monoclinic AgRhTe4 (P2/m), Sb_Ag center, 1 out of 4
functional: HSE06
remark: doubtful: it includes the strain energy of another functional's geometry
substitution energy: 0.2 eV

tetragonal LaRhSb2 (P4/nmm)
functional: HSE06
calculated band gap: 0.0 eV

orthorhombic CuPt2(001) (Cmcm), 7.7 Å slab
functional: r²SCAN
mean distance to the nearest neighbour: 2.650 Å
distance between the film's outermost nuclei: 5.707 Å
shortest distance between two atoms: 2.622 Å

tetragonal AsO8VY2(100) (I-4m2), 3.5 Å slab
functional: HSE06
mean distance to the nearest neighbour: 1.793 Å
distance between the film's outermost nuclei: 2.573 Å
shortest distance between two atoms: 1.681 Å

cubic MoRuVW(110) (F-43m), 6.5 Å slab
functional: PBEsol
density of states within about 0.2 eV of the Fermi level: 1.102 states/eV per atom

rhombohedral Ga4Ir2RuSr (R-3m)
functional: r²SCAN
lattice constant a: 4.213 Å
lattice constant c: 27.59 Å

Na2LiRh3S6 (R-3)
functional: r²SCAN
formation energy: -1.0 eV/atom

hexagonal hafnium diboride, Cr_Hf center, 1 out of 8
functional: LDA
remark: doubtful
substitution energy: 3.2 eV

tetragonal B2C2Sr(100) (P4/mbm), 8.1 Å slab
functional: HSEsol+SOC
ionization energy: 4.5 eV

hexagonal InO2Ti4Zn (P-6m2), Pb_Ti center (site 1 of 2), 1 out of 16
functional: r²SCAN
lattice constant a: 3.052 Å
lattice constant c: 13.97 Å
mean distance from the doped site to its 3 nearest neighbours: 2.797 Å
change in volume per atom: 3.812 %

rhombohedral GaLa2Te (R-3m)
functional: HSE06
density of states within about 0.2 eV of the Fermi level: 0.446 states/eV per atom
mean Fermi velocity: 5.052 10⁵ m/s

monoclinic ZnMoO4 (zinc molybdate) (C2/c)
functional: rVV10
remark: without LO-TO splitting
highest zone-center phonon frequency: 848 cm-1
expt.: ZnMoO4 (P2/c): highest zone-centre phonon 878 cm⁻¹ (powder, FT-Raman)

rhombohedral HTe2V (R3m), Ti_V center, 1 out of 13
functional: r2SCAN+D3(BJ)
remark: doubtful
substitution energy: -0.7 eV

monoclinic OSe4Te (C2)
functional: LDA
remark: doubtful: the cell and its end members may not have kept one structure
energy of mixing from Se2Te and Se2O in the C2 structure: 68.92 meV/atom

tsumoite (bismuth monotelluride), Pt_Bi center (site 2 of 3), 1 out of 18
functional: vdW-DF2
net spin moment of the cell: 0.998 μB
largest spin moment on one atom: 0.227 μB

monoclinic La2O9SiTi2 (C2/m), Mn_Ti center (site 1 of 2), 1 out of 4
functional: HSE06
substitution energy: 4.5 eV

tetragonal CoFeNi4S8 (I-4m2), V_S^0 center (next to 1 Fe and 3 Ni), 28-atom supercell
functional: r²SCAN
remark: doubtful
mean outward shift of the defect site's first shell of neighbours: -0.027 Å
largest shift of a host atom: 0.146 Å

monoclinic Mo8P5 (Pm), V_Mo^0 center (site 3 of 8), 26-atom supercell, Mo-rich conditions
functional: HSE06
remark: doubtful: it includes the strain energy of another functional's geometry
formation energy: 2.0 eV

hexagonal Ga4Pd6Y (P-6m2)
functional: AM05
density of states within about 0.4 eV of the Fermi level: 0.410 states/eV per atom

TaNbNi (Fmmm), Pt substituting for Ni, 1 in 12
functional: r2SCAN+SOC
density of states within about 0.4 eV of the Fermi level: 0.893 states/eV per atom

tetragonal AgTi4Zn (P4/mmm)
functional: WC
calculated band gap: 0.0 eV

MoNb4Ta4, (110) thin film, about 14 Å thick, orientation given in the ordered crystal's axes, with vanadium in place of the outermost niobium
functional: PBEsol
density of states within about 0.2 eV of the Fermi level: 1.427 states/eV per atom

U2Ir2Sn (P4/mbm), (100) surface, 11.4 Å film
functional: LDA
work function: 3.5 eV

HfCoPt2 (I4/mmm), (100) surface, 3.9 Å film
functional: PBEsol
work function: 4.5 eV

tetragonal Au4PtY5 (P4/mmm)
functional: r²SCAN
lattice constant a: 3.581 Å
lattice constant c: 17.66 Å
density: 10.46 g/cm³
mean distance to the nearest neighbour: 3.075 Å
shortest distance between two atoms: 3.039 Å

LaAlGe2 (Cmcm), (001) surface, 11.8 Å film
functional: r²SCAN
work function: 3.6 eV

trigonal Co2FeNi (P3m1), Cr_Fe center (next to 9 Fe and 3 Ni), x_Cr = 11.1%
functional: PBEsol
density of states within about 0.4 eV of the Fermi level: 1.140 states/eV per atom
spin polarisation near the Fermi level: -32.05 %
net spin moment of the cell: 42.16 μB
largest spin moment on one atom: 2.245 μB

hexagonal AuIr2La3Mg3 (P-62m)
functional: PET-OMAD-S (machine-learned potential)
shear modulus (Hill average): 27.12 GPa
Young's modulus (Hill average): 72.54 GPa
elastic constant C11: 103.1 GPa
elastic constant C12: 48.87 GPa
elastic constant C13: 63.89 GPa
elastic constant C33: 116.0 GPa

cubic H6IrMgNa (F-43m), Mn_Ir center, 1 out of 4
functional: LC-ωPBE
net spin moment of the cell: 2 μB
largest spin moment on one atom: 2.128 μB

trigonal CdHgTe2 (P3m1), Cu_Cd center (site 3 of 3), 1 out of 9
functional: vdW-DF2
remark: doubtful: it includes the strain energy of another functional's geometry
substitution energy: 1.4 eV

tetragonal Mo8Ta (I4/mmm), Pb_Mo center (next to 6 Mo and 2 Ta), 1 out of 24
functional: optB88-vdW
density of states within about 0.4 eV of the Fermi level: 0.629 states/eV per atom

monoclinic Ga4In2S3Te3 (Cm), nanosheet, 2-layer stack
functional: HSE06+D3(BJ)
calculated smallest direct gap: 1.791 eV
hole mass (harmonic mean over directions): 0.278 m_e